In the lab, Cs2LiMnC6N6 (Fm-3m) shows a = 10.667 Å (diffraction). When Cs2LiMnC6N6 (Fm-3m) is calculated with GGA-PBE, the a is 10.72 Å, the density is 2.608 g/cm^3, the mean distance to the closest neighbouring atom is 1.622 Å, the shortest N–neighbor distance in the first coordination shell is 1.177 Å and the maximum distance from N to its first-shell neighbors is 1.177 Å.
In the lab, Hf2S (P63/mmc) shows a = 3.37, c = 11.79 Å (anti-2Ha-NbS2 type) and a density of 11 g/cm³ (x-ray). When Hf2S (dihafnium sulfide) (#194) is calculated with GGA-PBE, the a is 3.386 Å, the unit-cell parameter c is 11.81 Å, the density is 11.02 g/cm^3, the mean distance to the closest neighbouring atom is 2.633 Å, the shortest S–neighbor distance in the first coordination shell is 2.633 Å and the maximum distance from S to its first-shell neighbors is 2.633 Å.
When NbSe2Te2Y (#187) (at 4 GPa) is calculated with r2SCAN+D3(BJ), the a is 3.806 Å, the unit-cell parameter c is 12.04 Å, the density is 6.542 g/cm^3, the mean distance to the closest neighbouring atom is 2.786 Å, the shortest Te–neighbor distance in the first coordination shell is 2.798 Å and the maximum distance from Te to its first-shell neighbors is 2.798 Å.
In experiments on GeSSe (α), the density is 4 g/cm³. We ran GGA-PBE on GeSSe (#24) and found that its a is 5.804 Å, its lattice constant b is 6.063 Å, its unit-cell parameter c is 9.385 Å, its density is 3.694 g/cm^3 and its mean distance to the closest neighbouring atom is 2.305 Å.
We ran GGA-PBEsol on C4Si3Ti (#115) (+2.4% uniaxial strain along [001]) and found that its a is 3.106 Å, its unit-cell parameter c is 9.194 Å, its density is 3.374 g/cm^3, its mean distance to the closest neighbouring atom is 1.913 Å, its shortest Ti–neighbor distance in the first coordination shell is 2.022 Å and its maximum distance from Ti to its first-shell neighbors is 2.022 Å.
When unstrained CdTe (hexagonal, P63mc) is measured, a = 4.57, c = 7.47 Å. When unstrained CdTe (wurtzite, P63mc) is measured, the density is 5.9 g/cm³ (300 K). When wurtzite CdTe (P63mc) (-1% uniaxial strain along [0001]) is calculated with GGA-PBE, the a is 4.689 Å, the unit-cell parameter c is 7.589 Å, the density is 5.517 g/cm^3, the mean distance to the closest neighbouring atom is 2.861 Å, the shortest Te–neighbor distance in the first coordination shell is 2.861 Å and the maximum distance from Te to its first-shell neighbors is 2.863 Å.
When MoSe6TaV2 (#146) (+1.5% biaxial strain in the (0001) plane) is calculated with GGA-PBE (remark: doubtful), the a is 6.432 Å, the unit-cell parameter c is 17.31 Å, the density is 6.847 g/cm^3, the mean distance to the closest neighbouring atom is 2.557 Å, the shortest V–neighbor distance in the first coordination shell is 2.542 Å and the maximum distance from V to its first-shell neighbors is 2.858 Å.
When Hf2MoN3 (#164) (+1.2% biaxial strain in the (0001) plane) is calculated with r²SCAN, the a is 3.236 Å, the unit-cell parameter c is 7.399 Å, the density is 12.24 g/cm^3, the mean distance to the closest neighbouring atom is 2.206 Å, the shortest N–neighbor distance in the first coordination shell is 2.171 Å and the maximum distance from N to its first-shell neighbors is 2.306 Å.
When Mg2Zn3O5 (Imm2) (-0.5% biaxial strain in the (001) plane) is calculated with r²SCAN, the a is 3.212 Å, the lattice constant b is 16.01 Å, the unit-cell parameter c is 4.592 Å, the density is 4.568 g/cm^3, the mean distance to the closest neighbouring atom is 1.966 Å and the shortest Mg–neighbor distance in the first coordination shell is 1.959 Å.
We ran GGA-PBE on Ge3O8Ti (#12) and found that its a is 9.041 Å, its lattice constant b is 5.871 Å, its unit-cell parameter c is 4.524 Å, its density is 5.447 g/cm^3, its mean distance to the closest neighbouring atom is 1.912 Å and its lattice angle β of the conventional cell is 90.19 °.
We ran GGA-PBE on As8Fe2MnPd (#10) and found that its a is 5.356 Å, its lattice constant b is 2.995 Å, its unit-cell parameter c is 12.20 Å and its lattice angle β of the conventional cell is 90.20 °.
Measurements on Nb5Si3 (P63/mcm) find a = 7.54, c = 5.249 Å (D8_8) and a density of 7.05 g/cm³ (hexagonal, stabilized by carbon, nitrogen and boron). When Mn5Si3-type pentaniobium trisilicide is calculated with GGA-PBEsol, the a is 7.505 Å, the unit-cell parameter c is 5.221 Å, the density is 7.156 g/cm^3, the mean distance to the closest neighbouring atom is 2.593 Å, the shortest Nb–neighbor distance in the first coordination shell is 2.587 Å and the maximum distance from Nb to its first-shell neighbors is 3.249 Å.
We ran r²SCAN on CaO6SrTa2 (#44) (-1.2% biaxial strain in the (001) plane) and found that its a is 5.586 Å, its lattice constant b is 7.853 Å, its unit-cell parameter c is 5.743 Å, its density is 7.718 g/cm^3, its mean distance to the closest neighbouring atom is 2.111 Å and its shortest Sr–neighbor distance in the first coordination shell is 2.517 Å.
When Mo4S5Te3 (#6) (+1% uniaxial strain along [010]) is calculated with PBE+D3(BJ), the a is 5.641 Å, the lattice constant b is 3.305 Å, the unit-cell parameter c is 12.80 Å, the density is 6.448 g/cm^3, the mean distance to the closest neighbouring atom is 2.480 Å and the shortest Te–neighbor distance in the first coordination shell is 2.688 Å.
When Ge2ScGaS5 (P3m1) (at 6 GPa) is calculated with rev-vdW-DF2, the a is 3.621 Å, the unit-cell parameter c is 14.41 Å, the density is 4.264 g/cm^3, the mean distance to the closest neighbouring atom is 2.502 Å, the shortest Sc–neighbor distance in the first coordination shell is 2.451 Å and the maximum distance from Sc to its first-shell neighbors is 2.652 Å.
We ran GGA-PBE on F6FeK2Mg (#12) and found that its a is 11.32 Å, its lattice constant b is 3.217 Å, its unit-cell parameter c is 7.767 Å, its density is 3.199 g/cm^3, its mean distance to the closest neighbouring atom is 2.188 Å and its lattice angle β of the conventional cell is 90.69 °.
We ran r²SCAN on HfTi3O8 (Immm) and found that its a is 6.051 Å, its lattice constant b is 6.561 Å, its unit-cell parameter c is 6.613 Å, its density is 5.694 g/cm^3 and its mean distance to the closest neighbouring atom is 1.962 Å.
We ran PBE+D3(BJ) on MoReP2Cl2 (P-6m2) (at 2 GPa) and found that its a is 2.968 Å, its unit-cell parameter c is 12.58 Å, its density is 7.181 g/cm^3, its mean distance to the closest neighbouring atom is 2.492 Å, its shortest P–neighbor distance in the first coordination shell is 2.455 Å and its maximum distance from P to its first-shell neighbors is 2.455 Å.
We ran r²SCAN on Ca2Cr2O5 (#55) (remark: not the ground state) and found that its a is 5.348 Å, its lattice constant b is 10.03 Å, its unit-cell parameter c is 3.904 Å, its density is 4.189 g/cm^3, its mean distance to the closest neighbouring atom is 2.006 Å and its shortest O–neighbor distance in the first coordination shell is 1.868 Å.
We ran PBE+U on NiTeO3F (P21/c) and found that its a is 4.693 Å, its lattice constant b is 5.097 Å, its unit-cell parameter c is 12.87 Å and its lattice angle β of the conventional cell is 108.1 °.
We ran GGA-PBE on AgAu2CuSn2 (#71) (-0.75% uniaxial strain along [001]) and found that its a is 4.068 Å, its lattice constant b is 4.288 Å, its unit-cell parameter c is 13.68 Å, its density is 11.18 g/cm^3, its mean distance to the closest neighbouring atom is 2.775 Å and its shortest Sn–neighbor distance in the first coordination shell is 2.770 Å.
When TiSiO4 (titanium orthosilicate) (#5) is calculated with GGA-PBE, the a is 5.627 Å, the lattice constant b is 9.745 Å, the unit-cell parameter c is 9.139 Å, the density is 1.855 g/cm^3, the mean distance to the closest neighbouring atom is 1.674 Å and the lattice angle β of the conventional cell is 90.01 °.
We ran GGA-PBE on Ho2NiS4 (#62) and found that its a is 11.33 Å, its lattice constant b is 3.696 Å and its unit-cell parameter c is 13.53 Å.
When Tl2SbBi (P4/mmm) (-2% uniaxial strain along [001]) is calculated with GGA-PBEsol, the a is 4.767 Å, the unit-cell parameter c is 5.075 Å, the density is 10.65 g/cm^3, the mean distance to the closest neighbouring atom is 3.371 Å, the shortest Tl–neighbor distance in the first coordination shell is 3.371 Å and the maximum distance from Tl to its first-shell neighbors is 3.481 Å.
Experimentally, Na2S (Fm-3m) at ambient pressure has a density of 1.86 g/cm³ (printed as specific gravity). When Na2S (P63/mmc) (at 4 GPa) is calculated with GGA-PBE, the a is 4.561 Å, the unit-cell parameter c is 6.149 Å, the density is 2.340 g/cm^3, the mean distance to the closest neighbouring atom is 2.772 Å, the shortest S–neighbor distance in the first coordination shell is 2.633 Å and the maximum distance from S to its first-shell neighbors is 2.633 Å.
When Mo3Se4Te4V (#8) (+0.5% uniaxial strain along [100]) is calculated with r2SCAN+rVV10, the a is 27.77 Å, the lattice constant b is 3.433 Å, the unit-cell parameter c is 5.956 Å, the density is 6.957 g/cm^3, the mean distance to the closest neighbouring atom is 2.582 Å and the shortest Se–neighbor distance in the first coordination shell is 2.493 Å.
We ran PBE+D3(BJ) on MoS3SeW (#156) (+1% biaxial strain in the (0001) plane) and found that its a is 3.213 Å, its unit-cell parameter c is 12.24 Å, its density is 6.903 g/cm^3, its mean distance to the closest neighbouring atom is 2.432 Å, its shortest S–neighbor distance in the first coordination shell is 2.405 Å and its maximum distance from S to its first-shell neighbors is 2.421 Å.
We ran GGA-PBE on C2CrTi (#166) (remark: doubtful) and found that its a is 2.958 Å, its unit-cell parameter c is 14.56 Å, its density is 5.592 g/cm^3, its mean distance to the closest neighbouring atom is 2.078 Å, its shortest Cr–neighbor distance in the first coordination shell is 2.059 Å and its maximum distance from Cr to its first-shell neighbors is 2.059 Å.
When NbO6Sr2Ti (#123) is calculated with GGA-PBE, the a is 4.007 Å, the unit-cell parameter c is 8.007 Å, the density is 5.322 g/cm^3, the mean distance to the closest neighbouring atom is 2.149 Å, the shortest Nb–neighbor distance in the first coordination shell is 2.004 Å and the maximum distance from Nb to its first-shell neighbors is 2.010 Å.
When HfS4Sn (#10) is calculated with PBE+D3(BJ), the a is 5.789 Å, the lattice constant b is 3.625 Å, the unit-cell parameter c is 6.359 Å, the density is 5.297 g/cm^3, the mean distance to the closest neighbouring atom is 2.547 Å and the lattice angle β of the conventional cell is 91.61 °.
When Ga2Al2N3P (Cm) (+1.2% uniaxial strain along [010]) is calculated with GGA-PBE, the a is 12.30 Å, the lattice constant b is 3.396 Å, the unit-cell parameter c is 5.777 Å, the density is 4.097 g/cm^3, the mean distance to the closest neighbouring atom is 1.993 Å and the shortest Ga–neighbor distance in the first coordination shell is 2.011 Å.
We ran GGA-PBE on Au3Cd (Pm-3m) and found that its a is 4.210 Å, its density is 15.65 g/cm^3, its mean distance to the closest neighbouring atom is 2.977 Å, its shortest Cd–neighbor distance in the first coordination shell is 2.977 Å and its maximum distance from Cd to its first-shell neighbors is 2.977 Å.